MgZnO2 (Pmc21), +3% uniaxial strain along [100], other dimensions held
functional: HSE06
computed smallest direct gap: 3.708 eV
lab value: MgZnO2 (alloy, P63mc): band gap 4.5 eV (film)

indium monosulfide (InS) (C2/m), +3% biaxial strain in the (010) plane, other dimensions held
functional: LDA (VWN)
computed smallest direct gap: 0.967 eV
lab value: unstrained InS (β, orthorhombic): smallest direct gap 2.58 eV

InGaS2 (P63mc), on the lattice of InGaSe2
functional: vdW-DF-cx
computed smallest direct gap: 0.585 eV

Pb2ZrSnO6 (I4mm)
functional: WC
computed smallest direct gap: 2.574 eV

Ge5SiN8 (Pm), +3.6% shear strain between [010] and [001]
functional: HSE06@PBE
computed smallest direct gap: 3.712 eV

KAgBr2 (P-3m1), +1.5% biaxial strain in the (0001) plane
functional: HSE06@PBE
computed smallest direct gap: 3.679 eV

As2Se3, sheet, +1.2% uniaxial strain along a shortest lattice vector
functional: GLLB-SC
computed smallest direct gap: 1.385 eV

SnGeS4 (P2/m), +6.75% shear strain between [010] and [001]
functional: LDA
computed smallest direct gap: 0.790 eV

Li3N (P6/mmm), -3% biaxial strain in the (10-10) plane
functional: GW (G0W0@PBE)
computed smallest direct gap: 2.227 eV

Ga2TeSe (R3m)
functional: GW (G0W0@PBE)
computed smallest direct gap: 0.800 eV
lab value: GaTe0.5Se0.5 (alloy, monoclinic, C2/m): band gap 1.8 eV (nanostructure, photoluminescence)

MgHgSe2 (Pm), +1% biaxial strain in the (001) plane, other dimensions held
functional: HSE06@PBE
computed smallest direct gap: 1.298 eV

K4Na4SiGe3As8 (C2), -1.2% biaxial strain in the (001) plane
functional: PBE
computed smallest direct gap: 0.768 eV